{"formula": "Zr2Si3O10", "sg": "C2", "xc": "HSE06@PBE", "calculated E_gap [eV]": 6.8}
{"formula": "MgZnO2", "sg": "C2/m", "case": "+3% biaxial strain in the (001) plane", "expt.": "MgZnO2 (alloy, P63mc): band gap = 4.5 eV (film)", "xc": "HSE06@PBE", "calculated E_gap [eV]": 3.7}
{"formula": "ordered Mg0.5Zn0.5Se0.5Te0.5", "sg": "Pmm2", "xc": "DFT-PBEsol", "calculated E_gap [eV]": 1.2}
{"formula": "ZrS2", "sg": "P-3m1", "expt.": "band gap = 1.82 eV", "xc": "DFT (LDA)", "calculated E_gap [eV]": 0.5}
{"formula": "Sc2BiTiO6", "sg": "R3", "xc": "DFT-PBE", "calculated E_gap [eV]": 0.2}
{"formula": "Al5Ga2As7", "sg": "C2", "case": "C2 configuration, 48% heteroatomic pairs", "xc": "DFT-PBEsol", "calculated E_gap [eV]": 1.4}
{"formula": "ordered Hf0.5Zr0.5GeO4", "sg": "I-4m2", "case": "(001) in-plane biaxial strain of -4.5%, no out-of-plane cell relaxation", "xc": "PBE0@PBE", "calculated E_gap [eV]": 7.3}
{"formula": "m-hafnium(IV) oxide", "case": "uniaxial [010] strain of -3%", "expt.": "unstrained HfO2 (monoclinic, P21/c): band gap = 5.7 eV", "xc": "vdW-DF-cx", "calculated E_gap [eV]": 4.1}
{"formula": "PbHfSr2O6", "sg": "Fm-3m", "case": "same cell size and shape as Sr2HfFeO6", "xc": "LAK", "calculated E_gap [eV]": 5.3}
{"formula": "MoSSe", "case": "atomically thin sheet, uniaxial strain εyy = -0.75%, y in-plane and ⊥ shortest lattice vector", "xc": "HSE06@PBE", "calculated E_gap [eV]": 2.3}
{"formula": "Al2CS", "sg": "R3m", "case": "-2.4% (0001) biaxial strain", "xc": "HSE06@PBE", "calculated E_gap [eV]": 1.6}
{"formula": "Ti2CN", "sg": "Cmmm", "case": "+4.5% shear strain between [100] and [010]", "xc": "DFT-PBE", "calculated E_gap [eV]": 0.0}
{"formula": "fluorite cadmium difluoride", "case": "under an applied pressure of 4.5 GPa", "expt.": "CdF2 (Fm-3m) at ambient pressure: band gap = 8.0 eV (approximate)", "xc": "HSE06@PBE", "calculated E_gap [eV]": 5.2}
{"formula": "PbSiC2", "sg": "P3m1", "case": "(10-10) in-plane biaxial strain of -1.5%, no out-of-plane cell relaxation", "xc": "HSE06@PBE", "calculated E_gap [eV]": 1.5}
{"formula": "barium aluminum tantalate", "sg": "P4/mmm", "xc": "GW (G0W0 from PBE)", "calculated E_gap [eV]": 2.4}
{"formula": "InBSb2", "sg": "R3m", "case": "under an applied pressure of 3 GPa", "xc": "optB88-vdW", "calculated E_gap [eV]": 0.0}
{"formula": "dibismuth tetroxide", "sg": "P4_2/mnm", "case": "uniaxial ε_[001] = +3.6%, ε⊥ = 0", "expt.": "unstrained BiO2 (C2/c): band gap = 2.0 eV (powder)", "xc": "DFT-r2SCAN", "calculated E_gap [eV]": 0.0}
{"formula": "VTaO5", "sg": "P2/m", "case": "+3% (001) biaxial strain", "xc": "PBEsol+U", "calculated E_gap [eV]": 0.8}
{"formula": "ordered W0.5Mo0.5O2", "sg": "P-6m2", "xc": "HSE06@PBE", "calculated E_gap [eV]": 1.2}
{"formula": "SnPbAg", "sg": "Fmmm", "xc": "DFT (LDA)", "calculated E_gap [eV]": 0.0}
{"formula": "ordered Ge0.5Si2.5N4", "sg": "Pm", "case": "(100) in-plane biaxial strain of -2.25%, no out-of-plane cell relaxation", "xc": "GFN1-xTB (tight binding)", "calculated E_gap [eV]": 4.4}
{"formula": "Ba2ZrTiO6", "sg": "Pmm2", "expt.": "Ba2ZrTiO6 (alloy, Pm-3m): band gap = 3.3 eV (diffuse reflectance)", "xc": "DFT-HSE06", "calculated E_gap [eV]": 3.9}
{"formula": "WSSe", "case": "atomically thin sheet, in-plane εxx = εyy = -1%", "xc": "DFT-HSE06", "remark": "doubtful: the step to a band edge, which was taken from another method's bands, may not hold here", "calculated E_gap [eV]": 2.4}
{"formula": "VTiHf2N4", "sg": "P4mm", "case": "uniaxial [100] strain of -2.4%", "xc": "revTPSS", "calculated E_gap [eV]": 0.0}